[r2SCAN] rhombohedral Mn3Cr3Ge2 (No. 155): average volume per atom = 11.4 Å^3/atom
[WC] cubic scandium dodecaboride (ScB12) (No. 225): average volume per atom = 7.7 Å^3/atom [measured: volume 7.80 Å³/atom (diffraction)]
[GFN1-xTB (tight binding)] zinc-blende beryllium selenide (No. 216): average volume per atom = 17.0 Å^3/atom
[SCAN+rVV10] monoclinic BaSi4O9 (No. 5): average volume per atom = 11.3 Å^3/atom
[MACE-MPA-0 (machine-learned potential)] In2ZnN (Cmcm): average volume per atom = 17.6 Å^3/atom
[HSE06] monoclinic SrGaTaO5 (No. 15): average volume per atom = 13.7 Å^3/atom
[r2SCAN] YScN2 (C2): average volume per atom = 13.1 Å^3/atom
[PBEsol] cubic MoCr4Al (No. 216): average volume per atom = 12.5 Å^3/atom
[GFN1-xTB (tight binding)] 2H-niobium(IV) sulfide, +0.75% [1-100] uniaxial strain (remark: doubtful: it relaxed to a cell whose proportions differ from the given one's by over 8%): average volume per atom = 15.7 Å^3/atom
[HSE06] Y3ScGa2Se6 (Cm): average volume per atom = 24.3 Å^3/atom
[PBEsol] TiIrCoCu (F-43m): average volume per atom = 12.7 Å^3/atom
[SevenNet-0 (machine-learned potential)] tetragonal SrCuSF (No. 129): average volume per atom = 17.1 Å^3/atom [measured: volume 16.94 Å³/atom (diffraction)]
[PET-OMat-S (machine-learned potential)] Li4Ba2SrCaP4 (C2/m), -0.75% uniaxial strain along [100]: average volume per atom = 23.1 Å^3/atom
[r2SCAN+SOC] orthorhombic zirconium monoboride (ZrB) (No. 62): average volume per atom = 13.6 Å^3/atom
[rev-vdW-DF2] trigonal TiSnPtSe6 (No. 156): average volume per atom = 23.0 Å^3/atom
[r2SCAN+D3(BJ)-ATM] orthorhombic Ta5Rh (No. 65), +3% [100] uniaxial strain: average volume per atom = 17.2 Å^3/atom